Computed values

LiSe2NbO7 (space group Cmcm, orthorhombic) was studied in HSE, where its computed min. direct gap equals 3.539 eV.

Within GGA-PBEsol, K2SbNbO6 (space group P4/mmm, tetragonal) (at 5 GPa) is found to have a cell length a of 3.951 Å, a length of lattice vector c of 7.868 Å, a crystal density of 5.258 g/cm^3, a mean distance to the closest neighbouring atom of 2.133 Å, a shortest O–neighbor distance in the first coordination shell of 1.964 Å and a longest O–neighbour distance in the first coordination sphere of 1.975 Å.

Within GGA-PBE, ZrMn4Al8 (space group I4/mmm, tetragonal) is found to have an enthalpy of formation of -0.35 eV/atom.

Experimentally, unstrained CaAl2 (Fd-3m) has a volume of 21.49 Å³/atom (diffraction). C15 CaAl2 (space group Fd-3m) (+1% biaxial strain in the (001) plane) was studied in GGA-PBEsol, where its mean atomic volume equals 21.2 A^3/atom.

Within GGA-PBE, Ga2AlN2As (space group P3m1) is found to have an enthalpy of formation of -0.26 eV/atom.

ordered Si0.5Ge0.5 (space group P3m1, trigonal) was studied in Tersoff (force field), where its Voigt–Reuss–Hill shear modulus equals 55.53 GPa, its E_Hill equals 137.1 GPa, its elastic stiffness c11 equals 165.4 GPa, its elastic stiffness c12 equals 53.46 GPa, its elastic stiffness c13 equals 40.42 GPa and its elastic stiffness c33 equals 176.0 GPa.

Within PET-OMat-S (machine-learned potential), Si5C3 (space group P-43m) (-3% biaxial strain in the (001) plane) is found to have a lowest q = 0 optical phonon frequency ν_opt (minus sign if imaginary) of 249.3 1/cm.

2H-SiC (space group P63mc) (started as wurtzite) was studied in r2SCAN+D4, where its energy per atom referenced to the R3m structure equals 3.43 meV/atom.

Within r²SCAN, TaNb3VN5 (space group Cm, monoclinic) ((001)-plane biaxial strain: -2.4%) is found to have a near-Fermi-level density of states (DOS, window half-width ≈ 0.2 eV) of 0.099 states/eV per atom, an E_strained − E_unstrained of 28.71 meV/atom and an avg. in-plane stress (+ = tension) of -18.84 GPa.

Within GGA-PBEsol, double perovskite cesium sodium yttrium fluoride is found to have a lowest q = 0 optical phonon frequency ν_opt (minus sign if imaginary) of 64.89 1/cm.

ordered Ge0.0625Si0.9375 (space group Amm2, orthorhombic) (+1.5% biaxial (010) strain at constant perpendicular cell length) was studied in GGA-PBEsol (remark: doubtful), where its electron band mass equals 0.45 m_e.

half-Heusler LuNiBi was studied in GGA-PBEsol (remark: doubtful: the gap is so narrow that the bands may be crossed or inverted), where its computed bandgap energy equals 0.09 eV.

TaWMo2C4 (space group P-6m2, hexagonal) (uniaxial strain ∥ [1-100]: +1.5%) was studied in AM05, where its near-Fermi-level density of states (DOS, window half-width ≈ 0.2 eV) equals 0.297 states/eV per atom.

A sheet of TiTe2 (on the lattice of MoTe2) was studied in GGA-PBE, where its mean distance to the closest neighbouring atom equals 2.743 Å, its z_max − z_min of the atomic positions equals 3.668 Å and its average of the 8 shortest interatomic distances from the Ti site equals 2.932 Å.

ordered ZnSe0.5Te0.5 (space group Pmmm, orthorhombic) was studied in r²SCAN (remark: doubtful), where its near-Fermi-level density of states (DOS, window half-width ≈ 0.4 eV) equals 0.274 states/eV per atom.

Within GGA-PBEsol, Sc3In2AlN6 (space group C2/m, monoclinic) ((001)-plane biaxial strain: -0.8%) is found to have a mean atomic volume of 11.1 A^3/atom.